Calculated properties

W6AlSiC4 (space group P-6m2)
functional: GGA-PBEsol
near-Fermi-level density of states (DOS, window half-width ≈ 0.4 eV): 0.611 states/eV per atom

tetragonal indium(II) selenide (space group I4/mcm), uniaxially strained by -3% along [001], zero transverse strain
functional: rev-vdW-DF2
E_strain: 5.875 meV atom⁻¹
σ (uniaxial, tension positive): -2.272 GPa

rhombohedral zinc silicon nitride (space group R3m)
functional: vdW-DF-C09
lowest zone-center optical phonon frequency (negative if imaginary): 159.6 cm⁻¹

monoclinic In3 N4 Sc1 (space group Pm)
functional: GGA-PBEsol
bulk modulus B: 139 GPa

stannous sulfide, two-dimensional (2D) nanosheet, keeping the SnSe lattice
functional: GGA-PBEsol
remark: doubtful
mh* (harmonic average over directions): 0.261 m0

Al2PAs (space group R3m)
functional: PBE+D3(BJ)
electron band mass: 0.32 m0

orthorhombic H4 O3 Sr1 (space group Pmc2₁), biaxial ε∥ = +1.6%, (100) plane
functional: optB88-vdW
theoretical minimum direct band gap: 4.428 eV

orthorhombic Co1 Fe1 Ni1 Pd1 (space group Pmmm)
functional: GGA-PBEsol
a: 3.561 Å
length of lattice vector b: 3.581 Å
lattice constant c: 3.693 Å
mass per unit volume: 9.868 g/cm^3
average nearest-neighbor distance ⟨dNN⟩: 2.525 Å

rhombohedral S1 Se1 Sn2 (space group R-3m)
functional: GGA-PBEsol
ΔEf: -0.45 eV atom⁻¹

tetragonal Ca1 O6 Sn2 Sr1 (space group P4/mmm)
functional: rigid-ion Morse (force field)
bulk modulus B: 157 GPa

B1 indium mononitride, keeping the ZrN lattice
functional: PET-OMat-S (machine-learned potential)
remark: without LO-TO splitting
maximum zone-center phonon frequency (no LO-TO splitting): 325 cm⁻¹
measured: InN (F-43m): highest zone-centre phonon 457 cm⁻¹ (film, Raman scattering)

YAlN2 (space group P4/mmm), on the lattice of ScAlN2
functional: PW91
remark: without LO-TO splitting
maximum zone-center phonon frequency (no LO-TO splitting): 762 cm⁻¹

Pb2HfZrO6 (space group P4mm), -0.8% biaxial strain in the (110) plane
functional: r²SCAN
a: 5.826 Å
lattice constant c: 4.193 Å
mass per unit volume: 9.102 g/cm^3
average nearest-neighbor distance ⟨dNN⟩: 2.130 Å
minimum distance from Hf to its nearest neighbors: 1.978 Å
longest center-to-vertex distance in the Hf coordination polyhedron: 2.215 Å

rhombohedral C3 Si3 Sn2 Zr2 (space group R3m)
functional: TPSS
remark: doubtful: it includes the strain energy of another functional's geometry
ΔEf: 0.13 eV atom⁻¹

TaSbO5 (space group I4mm), at 20 GPa
functional: GGA-PBE
a: 5.281 Å
lattice constant c: 7.959 Å
mass per unit volume: 5.726 g/cm^3
average nearest-neighbor distance ⟨dNN⟩: 1.833 Å
minimum distance from Ta to its nearest neighbors: 1.768 Å
longest center-to-vertex distance in the Ta coordination polyhedron: 1.892 Å

tetragonal As2 Ga3 Sb1 (space group I-4m2)
functional: GGA-PBE
lowest zone-center optical phonon frequency (negative if imaginary): 57.03 cm⁻¹

monoclinic Al1 Hf3 Nb1 Si3 (space group Pm)
functional: PW91
near-Fermi-level density of states (DOS, window half-width ≈ 0.2 eV): 0.250 states/eV per atom

Pt2AgZn (space group Pmmm), -1% biaxial strain in the (100) plane
functional: optB88-vdW
volume: 15.6 Å^3/atom

orthorhombic Ni1 Si2 Zr1 (space group Pmn2₁), biaxial ε∥ = -1.5%, (010) plane
functional: GGA-PBE
volume: 14.3 Å^3/atom

orthorhombic C1 Ge3 Si2 (space group Imm2), -1.5% axial strain in the [001] direction
functional: SevenNet-0 (machine-learned potential)
E_strain: 0.760 meV atom⁻¹
σ (uniaxial, tension positive): -0.919 GPa

tetragonal zinc germanium diarsenide (space group P-4m2)
functional: GGA-PBE
mass per unit volume: 5.074 g/cm^3
average nearest-neighbor distance ⟨dNN⟩: 2.470 Å
a: 4.048 Å
lattice constant c: 5.750 Å
minimum Zn–neighbor distance d_min: 2.458 Å
measured: ZnGeAs2 (I-42d): density 5.26 g/cm³ (298 K, pycnometry)

tetragonal Al2 Co1 Rh1 (space group P4/mmm)
functional: r²SCAN
near-Fermi-level density of states (DOS, window half-width ≈ 0.2 eV): 0.252 states/eV per atom
mean Fermi speed: 4.984 10⁵ m/s
spin polarization near EF: 48.45 %
largest local spin magnetic moment μ_spin: 0.588 μB

orthorhombic K1 Mn1 Na4 O4 (space group Pmn2₁)
functional: PBE+U
ΔEf: -1.66 eV atom⁻¹

Mg4TiSiO8 (space group F-43m)
functional: r²SCAN
mass per unit volume: 3.589 g/cm^3
average nearest-neighbor distance ⟨dNN⟩: 1.831 Å
a: 8.230 Å
average distance from the Ti site to its 4 nearest neighbors: 1.823 Å

HfTe2 (space group P-3m1)
functional: r2SCAN+rVV10
remark: without LO-TO splitting
maximum zone-center phonon frequency (no LO-TO splitting): 181 cm⁻¹

orthorhombic As1 Ni2 P1 (space group Amm2), Amm2 configuration, 61% heteroatomic pairs
functional: GGA-PBEsol
volume: 13.0 Å^3/atom

monoclinic Co2 Pt1 Si4 Ti1 (space group Pm)
functional: GGA-PBE
near-Fermi-level density of states (DOS, window half-width ≈ 0.2 eV): 0.583 states/eV per atom

trigonal In1 Mn2 O6 Sc1 (space group P-3m1)
functional: GGA-PBE
near-Fermi-level density of states (DOS, window half-width ≈ 0.2 eV): 0.149 states/eV per atom
spin polarization near EF: 9.97 %
largest local spin magnetic moment μ_spin: 3.806 μB

MgZnO2 (space group P3m1), P3m1 order with 17% unlike pairs
functional: revPBE
theoretical electronic band gap: 1.55 eV
measured: Mg0.5Zn0.5O (alloy): band gap 4.5 eV (film)

monoclinic Co5 Fe4 Mn1 (space group P2/m)
functional: MEAM (force field)
lowest zone-center optical phonon frequency (negative if imaginary): 70.29 cm⁻¹

MgTi2P2O10 (space group P21/c)
functional: GGA-PBEsol
volume: 11.6 Å^3/atom

monoclinic F11 Hf2 K1 Ni1 (space group C2/m)
functional: r²SCAN
magnetization M: 0.13 μ_B/atom